Calculated properties

| formula | space group | system | experiment | method | volume [A^3/atom] |
|---|---|---|---|---|---|
| CsCo2P2 | I4/mmm | ε_[001] = +1.6%, uniaxial | - | PET-OMat-S (machine-learned potential) | 20.4 |
| In4P3As | P3m1 | - | - | PET-OMat-S (machine-learned potential) | 27.2 |
| CSi3 | Pmmn | - | - | DFT (r2SCAN) | 14.8 |
| Cs3Au2I | Immm | ε_[001] = -1%, uniaxial | - | DFT (r2SCAN) | 51.9 |
| MgPt6Zn | Fm-3m | - | - | DFT (r2SCAN) | 15.0 |
| SnPb2CGe2 | I-4m2 | - | - | hybrid DFT (HSE06) | 26.0 |
| RaTiO3 | Pm-3m | - | - | DFT (r2SCAN) | 13.3 |
| InSnBi | F-43m | - | - | MS-B86bl | 33.4 |
| SnSi4 | I-4m2 | - | - | DFT (PBEsol) | 22.6 |
| PbTiTeO6 | P312 | - | - | DFT (r2SCAN) | 14.1 |
| ZnCd4S2Te3 | R3m | - | - | hybrid DFT (HSE06) | 29.9 |
| ZrAl2Si2 | P-3m1 | - | - | DFT (PBEsol) | 17.9 |
| Ti2Cd | I4/mmm | - | volume 18.36 Å³/atom (diffraction) | LDA+SOC | 16.9 |
| zincblende mercury selenide | F-43m | ε_[111] = -1%, uniaxial | unstrained HgSe (F-43m): volume 28.15 Å³/atom (diffraction) | DFT (PBEsol) | 28.9 |
| CuIn2AsSe2 | I-4m2 | +3% equibiaxial strain in (001) | - | DFT (PBEsol) | 26.0 |
| W2Nb3C5 | P-6m2 | - | - | DFT (r2SCAN) | 11.1 |
| chalcopyrite copper gallium diselenide | - | - | volume 21.76 Å³/atom (293 K, diffraction) | HSEsol | 21.4 |
| half-Heusler LiMgSb | F-43m | - | - | PET-OMAD-S (machine-learned potential) | 23.9 |
| GdPd2In | Fm-3m | +2% equibiaxial strain in (001) | unstrained GdPd2In (Fm-3m): volume 19.27 Å³/atom (diffraction) | optB88-vdW+U | 20.3 |
| YPb2 | Cmcm | - | volume 27.77 Å³/atom (diffraction) | DFT (LDA) | 26.2 |
| Cu3Si | I4/mmm | - | - | DFT (r2SCAN) | 11.6 |
| tantalum phosphide | I4_1md | ε_[001] = -1.2%, uniaxial | - | DFT (PBEsol) | 15.4 |
| VCoSi | F-43m | - | VCoSi (Pnma): volume 12.23 Å³/atom (293 K, diffraction) | DFT (PBEsol) | 12.8 |
| Y2ScAlN4 | Pmmm | - | - | hybrid DFT (HSE06) | 12.5 |